crystal	symmetry	theory	calculated electronic band gap [eV]	experiment
TiVAs2	No. 164	r2SCAN	0.00	-
witherite (BaCO3)	-	r2SCAN	5.00	-
KCuF3	Pm-3m	HSE06	1.84	-
WSb2O6	No. 7	HSE06	2.77	WSb2O6 (P-1): band gap 2.42 eV (nanostructure, UV-vis absorption edge of a suspension)
K2LiCuSe2	P-4m2	r2SCAN	1.38	-
MgIn2Te4	No. 166	r2SCAN+rVV10	0.63	-
LaTiNbO6	No. 5	HSE06	4.92	-
K2O	No. 74	HSE06	1.14	-
Cs3CuO3	P63/m	r2SCAN+rVV10	0.92	-
ilmenite-type ZnGeO3	No. 148	HSE06	4.43	-
anticotunnite Cs2Se	-	HSE06	2.89	-
NiMn2TeO6	No. 146	r2SCAN+U	1.70	-
KAgF2	I41/amd	HSE06	3.40	-
Li4NbO2F3	No. 194	HSE06	2.78	-
Sc3Hg4Si	Immm	r2SCAN	0.00	-
AcO(N3)	No. 139	r2SCANh	3.50	-
MgPt2Cu	No. 123	PBE	0.00	-
K2C2O5	C2	an optimally tuned hybrid	9.69	-
Na2CoO3	No. 70	r2SCAN	0.57	-
MnFe2TcO6	R32	r2SCAN+U	1.23	-
CaHfCl6	P312	HSE06	5.52	-
BiBeCl5	No. 12	r2SCAN+rVV10	2.84	-
AuPSe	No. 148	HSE06	1.76	-
Cs2Ba2U2O9	No. 164	HSE06	3.70	-